First-principles data

diindium selenide (In$_{2}$Se) (Cmcm) was studied in SOGGA (remark: doubtful: it includes the strain energy of another functional's geometry), where its formation energy equals -0.25 eV atom⁻¹.
Within RS-DDH, a neutral Y-on-Sc antisite defect (site 1 of 3) in Y$_{2}$Sc$_{3}$InN$_{6}$ (yttrium scandium indium nitride) (C2) (36-atom host supercell) is found to have a calculated largest energy gap near the Fermi level of 1.606 eV and a calculated E$_{gap}$ (HOMO-LUMO) of 1.606 eV.
A neutral missing vanadium atom in V$_{2}$Ni$_{9}$Ge (vanadium nickel germanide) (P4/mmm) (48-atom host supercell) was studied in r²SCAN, where its D(E) averaged from about 0.4 eV below to about 0.4 eV above E$_{F}$ equals 0.794 states/eV per atom, its spin polarization near the Fermi level equals 11.73 %, its total spin moment m$_{s}$ of the cell equals 1.212 Bohr magnetons and its largest atomic spin magnetic moment equals 0.387 Bohr magnetons.
Within mTASK, cesium sodium iron chloride (Cs$_{2}$NaFeCl$_{6}$) (I4/mmm) is found to have a largest atomic spin magnetic moment of 4.202 Bohr magnetons. As measured, Cs2NaFeCl6 (Fm-3m) has an ordered moment of 3.4 μB (for Fe, 1.5 K, neutron powder diffraction).
A (10-11)-cut slab of vanadium diboride (VB$_{2}$) (t ≈ 8 Å, outermost V atoms replaced with Hf) was studied in r²SCAN, where its D(E) averaged from about 0.2 eV below to about 0.2 eV above E$_{F}$ equals 0.305 states/eV per atom.
Within PBEsol, a (11-20) slab of In$_{2}$Ga$_{2}$PSb$_{3}$ (P3m1) (6.5 Å slab) is found to have an E$_{vac}$ − E$_{CBM}$ of 4.42 eV.
A (001) slab of Cr-Rh compound CrRh$_{2}$ (I4/mmm) (11.0 Å slab) was studied in MS-PBEl, where its E$_{vac}$ − E$_{F}$ equals 4.47 eV.
KNa3OBr2 (Immm) was studied in PBEsol, where its average volume per atom equals 24.5 Å³ per atom.